DFT results

| Compound | Space group | System | Functional | Remark | Theoretical direct gap E_g,dir [eV] | measured |
|---|---|---|---|---|---|---|
| calcium magnesium hydride (CaMgH4) | P21/m | (100) surface plane, 17.3 Å film | HSE06+D3(BJ) | - | 4.084 | - |
| WSSe | Cm | two-dimensional (2D) nanosheet, 2 layers | DFT (LDA) | - | 1.559 | WSSe (alloy, P63/mmc): optical gap = 1.77 eV (1 layer, micro-photoluminescence peak) |
| lithium tin fluoride (Li2SnF6) | P-31m | (10-10) surface plane, 8.7 Å film | DFT-HSE06 | - | 7.945 | - |
| Sb2SeTe2 | R3m | - | r²SCAN+D3(BJ) | - | 0.530 | Sb2SeTe2 (alloy, R-3m): band gap = 0.24 eV (300 K, infrared transmission) |
| cadmium tin oxide (CdSnO3) | C2/m | - | DFT-PBEsol | - | 0.606 | CdSnO3 (Pnma): optical gap = 3.0 eV (at an unstated temperature) |
| Sn2SiGe (110) surface | Imm2 | 8.3 Å film, hydrogen-capped | WC | - | 1.106 | - |
| magnesium cadmium zinc oxide (MgCdZnO3) | P21/m | - | BLYP | - | 1.337 | - |
| CuPt-ordered InGaAs2 | - | - | DFT-HSE06 | - | 0.443 | Ga0.5In0.5As (alloy, F-43m): band gap = 0.81 eV |
| Ca3CdO4 | P4/mmm | (110) surface, 4.8 Å film | DFT-r2SCAN | - | 2.663 | - |
| alpha-quartz GeO2 | P3121 | (0001) surface, 9.6 Å film | PW91 | - | 3.302 | bulk GeO2 (hexagonal, quartz type, P3121): band gap = 6.6 eV |
| Al6As2PSb3 (010) surface | Cm | 18.7 Å film | DFT-PBEsol | - | 0.885 | - |
| 1T-PtSe2 | P-3m1 | two-dimensional (2D) nanosheet, 3 layers | MS2 | doubtful: the gap is so narrow that the bands may be crossed or inverted | 0.800 | - |
| cesium lithium chromium oxide (CsLiCrO4) | F-43m | (110) surface plane, 14.5 Å film | DFT-PBEsol | doubtful | 2.144 | - |
| Ga4TeSeS2 | Cm | two-dimensional (2D) nanosheet, 2 layers | r²SCAN+D3(BJ) | - | 1.464 | - |
| HfPtS2Se2 | Pm | two-dimensional (2D) nanosheet, 1 layer | HSE06@PBE | - | 1.699 | - |
| LaSiGeTaO8 (100) surface | I-4m2 | 6.9 Å film | HSE06@PBE | - | 4.891 | - |
| HgPSe3 | C2/c | two-dimensional (2D) nanosheet, 1 layer | r²SCAN+D3(BJ) | - | 1.791 | - |
| BiSbTe3 | C2/m | - | DFT-HSE06 | - | 0.339 | - |
| rock-salt BaS | Fm-3m | (110) surface, 17.8 Å film | DFT (LDA) | - | 1.596 | bulk BaS (NaCl type, Fm-3m): smallest direct gap = 3.94 eV (single crystal, 2 K, direct gap at X point) |
| gallium tantalum oxide (GaTaO4) | I41/amd | (110) surface plane, 9.1 Å film | r²SCAN+D3(BJ)+SOC | - | 3.980 | - |
| scheelite-type HfSiO4 | I41/a | (001) surface, 10.5 Å film | DFT-PBE | - | 4.670 | - |
| GeSiO4 (010) surface | Pc | 21.2 Å film | DFT-PBEsol | - | 2.926 | - |
| cadmium zinc chloride (Cd2ZnCl6) | C2/m | two-dimensional (2D) nanosheet, 1 layer | HSE06@PBE | - | 5.393 | - |
| galena (PbS) | - | (001) surface plane, 11.8 Å film | DFT-HSE06 | - | 1.786 | bulk PbS (rocksalt, Fm-3m): smallest direct gap = 0.41 eV (300 K, direct) |